DFT results

Within r²SCAN, SnCSi2O8 (space group No. 5) is found to have a calculated smallest direct gap of 3.525 eV.
MgPb2S2Se (space group No. 44) ((001)-plane biaxial strain: -4.5%) was studied in PBE+D3(BJ), where its calculated VBM–CBM gap equals 0.00 eV.
GeInSbS4 (space group No. 119) was studied in MACE-MPA-0 (machine-learned potential) (remark: without LO-TO splitting), where its highest optical phonon frequency at Γ equals 268 cm⁻¹.
Within GGA-PBEsol, Ba2Bi2O2Se3 (space group No. 12) (uniaxial strain ε = -1.5% along [010]) is found to have a length of lattice vector a of 14.03 Å, a b-axis length of 4.107 Å, a unit-cell parameter c of 9.781 Å, a crystallographic density Dx of 6.833 g cm⁻³, an average nearest-neighbour interatomic distance of 2.484 Å and a minimum first-shell coordination distance d_min of Ba of 2.588 Å.
Ta2NbWS8 (tantalum niobium tungsten sulfide) (space group No. 10) was studied in GGA-PBEsol (remark: doubtful: it includes the strain energy of another functional's geometry), where its enthalpy of formation equals -0.84 eV/atom.
Cr3Si-type V3Ni was studied in DFT-LDA, where its DOS within ~0.2 eV of EF equals 1.354 states/eV per atom.
ScCuS2 (scandium copper sulfide) (space group No. 156) (at a pressure of 1.5 GPa) was studied in r2SCANh, where its calculated smallest direct gap equals 2.478 eV. As measured, ScCuS2 (P3m1) at ambient pressure has a smallest direct gap of 2.3 eV (optical absorption).
Within GGA-PBE, SiGe5Sb8 (space group No. 6) is found to have an enthalpy of formation of 0.27 eV/atom.
Within r²SCAN, orthorhombic MgSiN2 (space group Pna21) (-1% biaxial strain in the (010) plane) is found to have an average volume per atom of 10.5 A^3/atom.
GeSi2N4 (space group Imma) (+1.12% shear strain between [010] and [001]) was studied in GGA-PBEsol, where its ΔE vs. the undeformed cell equals 0.996 meV per atom and its τ equals 3.212 GPa.
B3PSb2 (space group P3m1) (+1% biaxial strain in the (0001) plane) was studied in GGA-PBEsol, where its mh* (harmonic average over directions) equals 0.227 m0, its ΔE vs. the undeformed cell equals 2.803 meV per atom and its average in-plane stress (tensile positive) equals 2.844 GPa.
TiIr3O8 (titanium iridium oxide) (space group No. 10) (uniaxial strain ε = +3% along [001]) was studied in vdW-DF2, where its DOS within ~0.4 eV of EF equals 0.459 states/eV per atom, its ΔE vs. the undeformed cell equals 3.179 meV per atom and its tension-positive uniaxial stress equals 3.140 GPa.